Simulation summary

ordered CuGa₀.₅Al₀.₅O₂ (P3̄m1, #164), (0001) plane strained biaxially by +3% by GW (G0W0@PBE) => calculated smallest direct gap 3.124 eV
SrTiO₃ (strontium titanium trioxide) (P4mm, #99) by PBE+U => calculated smallest direct gap 2.569 eV [lab value: SrTiO3 (cubic perovskite, Pm-3m): smallest direct gap 3.77 eV (single crystal, 300 K, spectroscopic ellipsometry)]
ordered Ga₀.₅Al₀.₅P₀.₅As₀.₅ (R3m, #160) by r²SCAN => calculated smallest direct gap 1.675 eV
rock-salt caesium bromide by HSE => calculated smallest direct gap 5.403 eV [lab value: CsBr (Pm-3m): band gap 7.3 eV]
HfSSe (C2/m, #12) by r²SCAN+rVV10 => calculated smallest direct gap 0.931 eV
HfO2 (P42/nmc), at 12 GPa by HSE06@PBE => calculated smallest direct gap 6.615 eV [lab value: HfO2 (monoclinic, P21/c) at ambient pressure: smallest direct gap 5.61 eV (powder, 300 K, diffuse reflectance)]
SnGeSe2 (Pmc21), +1% biaxial strain in the (001) plane by HSE06@PBE => calculated smallest direct gap 1.401 eV
wurtzite magnesium monoxide by GW (G0W0@PBE) => calculated smallest direct gap 5.610 eV [lab value: MgO (rock salt, Fm-3m): band gap 7.83 eV]
AgLiTaNbO₆ (R3, #146) by HSE06@PBE => calculated smallest direct gap 4.592 eV
GaSbSeTe2, sheet, on the lattice of InSbSeTe2 by r²SCAN => calculated smallest direct gap 1.046 eV
rutile-type calcium dibromide (P4₂/mnm, #136), uniaxial strain ∥ [110]: +2%, transverse dimensions constant by HSE06@PBE => calculated smallest direct gap 5.768 eV
Mg₃SeTe₂ (Imm2, #44) by HSEsol => calculated smallest direct gap 2.910 eV
BiSb3Se3Te3, sheet, +2% uniaxial strain in its plane, at right angles to a shortest lattice vector by HSE06@PBE => calculated smallest direct gap 1.364 eV
InS, sheet by HSE06@PBE => calculated smallest direct gap 2.861 eV
NaLiS2 (P3m1), +1.5% biaxial strain in the (0001) plane by GW (G0W0@PBE) => calculated smallest direct gap 2.837 eV
ordered W₀.₅Mo₀.₅S₂ (P6̄m2, #187), -2% strain applied along the [11̄00] axis by PBE0@PBE => calculated smallest direct gap 3.026 eV [lab value: unstrained W0.5Mo0.5S2 (alloy, 2H, P63/mmc): smallest direct gap 1.94 eV (80 K, reflectance spectroscopy)]
rutile-type zirconium(IV) oxide by GW (G0W0@PBE) => calculated smallest direct gap 5.098 eV [lab value: ZrO2 (monoclinic, P21/c): smallest direct gap 5.3 eV (electron energy loss spectroscopy)]
NaBiO₂ (C2/c, #15), +1.5% strain applied along the [001] axis by mBJ => calculated smallest direct gap 1.942 eV
Mg4HfZrO8 (C2/m), on the lattice of Mg4HfTiO8 by r²SCAN+rVV10 => calculated smallest direct gap 4.465 eV
ordered Sr₀.₅Ca₀.₅ZrO₃ (Cmmm, #65) by DFT-LDA => calculated smallest direct gap 3.251 eV
BaSrHf2O6 (P4/mmm), +3% biaxial strain in the (110) plane by DFT-LDA => calculated smallest direct gap 3.364 eV
ordered Hg₀.₅Mg₀.₅S (P3m1, #156), +1% strain applied along the [0001] axis by GW (G0W0@PBE) => calculated smallest direct gap 1.392 eV
ordered Si₀.₅Ge₀.₅ (Cm, #8), strained +0.75% in shear between [001] and [010] by SCAN => calculated smallest direct gap 0.732 eV
InGaAlN3 (P3m1) by SCAN => calculated smallest direct gap 1.102 eV
Ta₂O₅ (ditantalum pentoxide) (Cmmm, #65) by GGA-PBEsol => calculated smallest direct gap 2.701 eV [lab value: Ta2O5 (Amm2): band gap 4.0 eV (powder, diffuse reflectance)]
Y₂O₂Te (yttrium oxytelluride) (I4/mmm, #139) by HSE => calculated smallest direct gap 3.113 eV
Ti₂N₂O (Cmc2₁, #36) by GGA-PBE => calculated smallest direct gap 2.132 eV
h-ScN (P63/mmc) by HSE => calculated smallest direct gap 2.278 eV [lab value: ScN (rock-salt, Fm-3m): smallest direct gap 2.1 eV]
ordered CaSn₀.₅Ge₀.₅F₄ (P4mm, #99), P = 1 GPa by DFT-LDA => calculated smallest direct gap 3.578 eV
TiPtS4 (P2/m), on the lattice of ZrPtS4 by LDA (VWN) => calculated smallest direct gap 0.353 eV
Hf₃Si₃N₈ (R3, #146) by mBJ => calculated smallest direct gap 3.917 eV
InGaP2 (Pmn21), -0.75% biaxial strain in the (001) plane by GGA-PBEsol => calculated smallest direct gap 0.736 eV [lab value: unstrained Ga0.5In0.5P (alloy, F-43m): band gap 1.9 eV (298 K, direct, random alloy (disordered Ga/In))]